Simulation summary

In experiments on BaNiO3 (P63/mmc), the volume is 13.20 Å³/atom (diffraction). 2H-barium nickel trioxide was studied in DFT-r2SCAN, where its average volume per atom equals 13.2 Å³ per atom.

H6Mg3Y5 in P4mm, #99 was studied in DFT-r2SCAN, where its average volume per atom equals 17.1 Å³ per atom.

Within DFT-PBE, C2HfRe in P6_3/mmc, #194 is found to have an average volume per atom of 11.2 Å³ per atom.

NiSiYb2 in Amm2, #38 was studied in DFT-PBE, where its average volume per atom equals 21.6 Å³ per atom.

Within DFT-r2SCAN, Co4LuMn in P6_3mc, #186 is found to have an average volume per atom of 13.5 Å³ per atom.

Within DFT-r2SCAN, AgErS2 in I41md is found to have an average volume per atom of 21.5 Å³ per atom.

Gd2NiO6Sn in P2_1/c, #14 was studied in DFT-r2SCAN, where its average volume per atom equals 12.1 Å³ per atom.

As measured, FeNaS2 (I222) has a volume of 22.84 Å³/atom (diffraction). FeNaS2 in I222, #23 was studied in DFT-r2SCAN, where its average volume per atom equals 26.2 Å³ per atom.

Ba2F6LiNa in P-3m1, #164 was studied in DFT-r2SCAN, where its average volume per atom equals 13.7 Å³ per atom.

Cl6Cs2GaTl in Fm-3m, #225 was studied in r2SCAN+rVV10, where its average volume per atom equals 30.6 Å³ per atom.

Within r2SCAN+rVV10, orthorhombic perovskite cesium strontium chloride is found to have an average volume per atom of 32.8 Å³ per atom.

LiLu3O5 in P-1, #2 was studied in DFT-r2SCAN, where its average volume per atom equals 12.9 Å³ per atom.

Within DFT-r2SCAN, Mo2NbSrTe3 in Pm, #6 is found to have an average volume per atom of 25.9 Å³ per atom.

GaTaO4 (gallium orthotantalate) in P-42c, #112 was studied in r2SCAN+rVV10, where its average volume per atom equals 17.1 Å³ per atom.

Within DFT-r2SCAN, Mn6NiSiTi4 in P-3m1, #164 is found to have an average volume per atom of 14.3 Å³ per atom.

F6LiRb2Tl in Fm-3m, #225 was studied in DFT-HSE06, where its average volume per atom equals 15.8 Å³ per atom.

NiTa3Te4 in C2/m, #12 was studied in r2SCAN+rVV10, where its average volume per atom equals 24.7 Å³ per atom.

NiBO3 in Pmma was studied in r2SCAN+rVV10, where its average volume per atom equals 8.2 Å³ per atom.

As2BaRb4 in Pnma, #62 was studied in r2SCAN+rVV10, where its average volume per atom equals 39.6 Å³ per atom.

Within r2SCAN+U, Co3Li7O10 in P-1, #2 is found to have an average volume per atom of 8.0 Å³ per atom.

FeNiU in Imma, #74 was studied in DFT-r2SCAN, where its average volume per atom equals 14.6 Å³ per atom.

Experiment gives Mn2Ti (P63/mmc) a volume of 13.38 Å³/atom (diffraction). Mn2Ti in Fd-3m, #227 was studied in DFT-PBE, where its average volume per atom equals 12.7 Å³ per atom.

Fe3N4W in Pm-3m, #221 was studied in DFT-r2SCAN, where its average volume per atom equals 9.5 Å³ per atom.

Within DFT-PBE, BPt2Sm in P6_222, #180 is found to have an average volume per atom of 17.0 Å³ per atom.